Formula & Symmetry & System & Functional & Remark & Result & expt. \\
\hline
Ag7Al & Pmmm & - & PBEsol & - & density of states within about 0.4 eV of the Fermi energy 0.270 states/eV per atom & - \\
Ca2AlGeP & P-1 & Si substituting for Al, 1 in 6 & PBEsol & - & substitution energy E$_{sub}$ 0.7 eV & - \\
calcium cobalt nickel nitride (Ca$_2$CoNiN$_2$) & Pmmm & Ir$_{Co}$ defect, substituted fraction x = 1/4 & r2SCAN & doubtful & net spin magnetic moment per cell 3.837 Bohr magnetons & - \\
Sc-Ti-Cu-Al compound ScTiCu$_4$Al$_2$ & Fddd & - & HSE06 & - & density of states within about 0.4 eV of the Fermi energy 0.249 states/eV per atom & - \\
silver ruthenium bromide (Ag$_2$RuBr$_6$) & R$\bar{3}$ & freestanding sheet, 1L & HISS & - & calculated band gap E$_g$ 1.7 eV & - \\
(0 0 1)-oriented scheelite-type SrZnF$_4$ surface & - & 5.8 Å thick & HSE06 & - & EA 2.3 eV & - \\
Fe-Pt-Ni compound Fe$_3$Pt$_2$Ni & C2/m & - & HSE12s & - & net magnetic moment μ 1.9 Bohr magnetons per atom & - \\
In$_3$Al$_5$PAs$_7$ & Pm & Al$_{As}^{0}$ defect (site 7 of 7), 32-atom supercell & HSE06 & - & calculated largest gap near E$_F$ 0.643 eV; calculated energy gap between occupied and unoccupied states 0.000 eV & - \\
V-W-Fe compound V$_2$WFe & Fm$\bar{3}$m & - & PBEsol & doubtful: the average over energy may be far from the value at the Fermi level itself, and can even change the other way & density of states within about 0.4 eV of the Fermi energy 0.847 states/eV per atom & - \\
Ag-Al compound Ag$_3$Al & P$\bar{6}$m2 & (11$\bar{2}$0) face, 8.7 Å thick & r2SCAN+SOC & - & specific surface energy 1.1 J/m^2 & - \\
Co-Pd-Al compound Co$_4$PdAl$_5$ & P4/mmm & (1 0 1) face, 11.0 Å thick & PBEsol & - & mean nearest-neighbour (NN) spacing 2.437 angstrom; slab thickness d between the centres of the outermost atoms 10.36 angstrom; shortest nearest-neighbor distance 2.377 angstrom & - \\
(10$\bar{1}$1)-oriented A-type Y$_2$O$_3$ surface & P$\bar{3}$m1 & 11.1 Å thick & r2SCAN+D3(BJ) & - & specific surface energy 2.3 J/m^2 & Y2O3 (cubic, Ia-3): mean surface energy = 1.66 J/m² (surface enthalpy) \\
aluminum gallium phosphide (Al$_2$Ga$_3$P$_5$) & Imm2 & - & PBEsol & - & hole effective mass (harmonic mean over directions) 0.260 mₑ & - \\
Sc-Zn-Al compound Sc$_5$Zn$_4$Al & P4/mmm & (1 1 0) face, 9.3 Å thick & PBEsol & - & specific surface energy 1.5 J/m^2 & - \\
litharge (PbO) & - & Mn$_{Pb}$ defect, substituted fraction x = 1/16 & r2SCAN+rVV10 & doubtful: the run may have ended in a false, metastable or unconverged electronic or spin state & average distance from the dopant site to its 4 nearest neighbors 1.905 angstrom & - \\
VRuGa & I4mm & - & PBEsol & - & E$_f$ -0.4 eV atom⁻¹ & - \\
Mg$_4$HfZr$_3$Rh$_4$Ga$_4$ & P$\bar{4}$3m & - & rSCAN & doubtful: the k-mesh, or the interpolation on it, may be too coarse & R(589 nm) 44.65 %; index of refraction at 589 nm 3.050; extinction coefficient k at 589 nm 2.374 & - \\
Ge$_3$S$_2$I$_2$ & C2/m & - & r2SCAN+rVV10 & - & unit-cell parameter a 12.55 angstrom; lattice constant b 3.974 angstrom; cell length c 7.888 angstrom; mass density 4.585 g/cm^3; mean nearest-neighbour (NN) spacing 2.594 angstrom; ∠(a, c) of the conventional cell 99.50 ° & - \\
In$_3$Al$_2$P$_3$Sb$_2$ & Imm2 & - & r2SCAN & - & hole effective mass (harmonic mean over directions) 0.203 mₑ & - \\
Ru-Al compound Ru$_2$Al$_3$ & I4/mmm & Pt$_{Al}$ defect (next to 6 Al and 8 Ru), with 3.7% platinum & r2SCAN & - & unit-cell parameter a 3.084 angstrom; cell length c 14.28 angstrom; average distance from the dopant site to its 14 nearest neighbors 2.799 angstrom; change in average atomic volume 0.482 % & - \\
Ca-Y-Pt compound CaY$_3$Pt$_8$ & P3m1 & - & r2SCAN & - & density of states within about 0.4 eV of the Fermi energy 0.583 states/eV per atom & - \\
NbMoRu6 & P4/mmm & - & r2SCAN+SOC & - & density of states within about 0.4 eV of the Fermi energy 0.997 states/eV per atom & - \\
Ba-Au-Ag compound Ba$_2$Au$_5$Ag$_5$ & Pmmm & Cs$_{Ba}$ defect (next to 12 Ag and 6 Au), with 12.5% cesium & PBEsol & - & density of states within about 0.4 eV of the Fermi energy 0.380 states/eV per atom & - \\
K2Ti2O5 & C2/m & - & HSE06 & - & shortest nearest-neighbor distance 1.700 angstrom & - \\
Ti-Ta-Co compound Ti$_2$TaCo$_3$ & Imma & (0 0 1) face, 17.6 Å thick & PBEsol & - & E$_{vac}$ − E$_F$ 4.4 eV & - \\
Pd$_2$SeS$_3$ & Pc & - & HSE06 & - & calculated largest gap near E$_F$ 0.861 eV; calculated energy gap between occupied and unoccupied states 0.861 eV & - \\
Co-Pd compound Co$_5$Pd$_2$ & C2/m & (0 0 1) face, 15.1 Å thick & HSE06 & - & calculated band gap E$_g$ 0.0 eV & - \\
MgAgBi & F-43m & (110) surface, 21.1 Å film & PBEsol & - & calculated band gap E$_g$ 0.0 eV & - \\
CdHgSTe & P3m1 & - & PBEsol & - & calculated energy gap between occupied and unoccupied states 0.000 eV & - \\
ScBi$_2$S$_4$Br & C2/m & V$_{Bi}^{0}$ defect, 48-atom supercell & LDA & doubtful: differences from other cells or methods may come from unequal k-meshes, smearings or other settings & maximum spin magnetic moment on a single atom 0.203 Bohr magnetons & - \\
16H polytype of CdI2 & P63mc & sheet, 3 layers & r2SCAN+D3(BJ) & - & calculated lowest direct band-gap energy E$_{dir}$ 2.962 eV & CdI2 (4-layer polytype, P-3m1): smallest direct gap = 3.6 eV (film, 150 nm, 295 K, optical absorption) \\
Hf-Pd-Cu compound HfPd$_2$Cu & I4/mmm & (1 0 0) face, 3.9 Å thick & HISS+SOC & doubtful: it includes the strain energy of another functional's geometry & specific surface energy 2.0 J/m^2 & - \\